Computed values

As measured, undoped Hf3N4 (cubic (c-Hf3N4), I-43d) has a band gap of 1.8 eV. With DFT-HSE06, we obtain for a substitutional Ba impurity at the Hf site (Ba<sub>Hf</sub>) in Th3P4-type Hf<sub>3</sub>N<sub>4</sub> (substituted fraction x = 1/12) a calculated maximum bandgap in the neighbourhood of the Fermi energy of 2.284 eV and a calculated E<sub>LUMO</sub> − E<sub>HOMO</sub> of 2.284 eV.
Calculations on ZrSn4S2Se8 [P1] with r²SCAN+D3(BJ)-ATM yield a calculated maximum bandgap in the neighbourhood of the Fermi energy of 0.466 eV and a calculated E<sub>LUMO</sub> − E<sub>HOMO</sub> of 0.466 eV.
Calculations on SnSi13 [Imm2] with DFT-HSE06 yield a calculated maximum bandgap in the neighbourhood of the Fermi energy of 0.707 eV and a calculated E<sub>LUMO</sub> − E<sub>HOMO</sub> of 0.707 eV.
In experiments on undoped Sc2Se3 (Fddd), the band gap is 2.13 eV. Calculations on a substitutional As impurity at the Se site (As<sub>Se</sub>) (6-fold site) in scandium selenide Sc<sub>2</sub>Se<sub>3</sub> [R-3m, #166] (substituted fraction x = 1/21) with HSE06+D3(BJ) yield a calculated maximum bandgap in the neighbourhood of the Fermi energy of 1.672 eV and a calculated E<sub>LUMO</sub> − E<sub>HOMO</sub> of 0.000 eV.
Measurements on undoped Ba2CdO6Te (I4/m) find a band gap of 3.3 eV (powder, diffuse reflectance). Calculations on a neutral Ba monovacancy (V<sub>Ba</sub>) in double perovskite Ba<sub>2</sub>CdO<sub>6</sub>Te (periodic cell with 30 atoms) with r²SCAN+D3(BJ) yield a calculated maximum bandgap in the neighbourhood of the Fermi energy of 1.783 eV and a calculated E<sub>LUMO</sub> − E<sub>HOMO</sub> of 0.000 eV.
With HISS+SOC, we obtain for a substitutional Zn impurity at the Cd site (Zn<sub>Cd</sub>) (site 1 of 2) in ordered Cd<sub>0.5</sub>Hg<sub>0.5</sub>S<sub>0.5</sub>Se<sub>0.5</sub> [Pm, #6] (substituted fraction x = 1/8) a calculated maximum bandgap in the neighbourhood of the Fermi energy of 1.209 eV and a calculated E<sub>LUMO</sub> − E<sub>HOMO</sub> of 1.209 eV.
With DD-RSH-CAM, we obtain for a substitutional Fe impurity at the Si site (Fe<sub>Si</sub>) in In<sub>2</sub>O<sub>6</sub>SiZn [R-3, #148] (substituted fraction x = 1/4) (remark: doubtful) a calculated maximum bandgap in the neighbourhood of the Fermi energy of 4.066 eV.
With DFT-HSE06, we obtain for a neutral interstitial O atom (O<sub>i</sub>) in barium ruthenium hydride Ba<sub>2</sub>RuH<sub>6</sub> [Fm-3m, #225] (periodic cell with 36 atoms) a calculated maximum bandgap in the neighbourhood of the Fermi energy of 3.174 eV and a calculated E<sub>LUMO</sub> − E<sub>HOMO</sub> of 3.174 eV.
With SCAN+rVV10, we obtain for Bi substituting for Cd in CdHg5S6 [P1] (1 in 4) a calculated maximum bandgap in the neighbourhood of the Fermi energy of 1.395 eV and a calculated E<sub>LUMO</sub> − E<sub>HOMO</sub> of 0.000 eV.
Calculations on Lu substituting for Ba in Ba2RuN2 [I4/mmm] (1 in 10) with DFT-r2SCAN yield a calculated maximum bandgap in the neighbourhood of the Fermi energy of 0.205 eV and a calculated E<sub>LUMO</sub> − E<sub>HOMO</sub> of 0.000 eV.
Calculations on LiCNS [Pnma] with B1WC yield a calculated maximum bandgap in the neighbourhood of the Fermi energy of 4.721 eV and a calculated E<sub>LUMO</sub> − E<sub>HOMO</sub> of 4.721 eV.
Calculations on ordered CdSnP<sub>1.5</sub>Sb<sub>0.5</sub> [C2, #5] with r²SCAN+D3(BJ) yield a calculated maximum bandgap in the neighbourhood of the Fermi energy of 0.491 eV and a calculated E<sub>LUMO</sub> − E<sub>HOMO</sub> of 0.491 eV.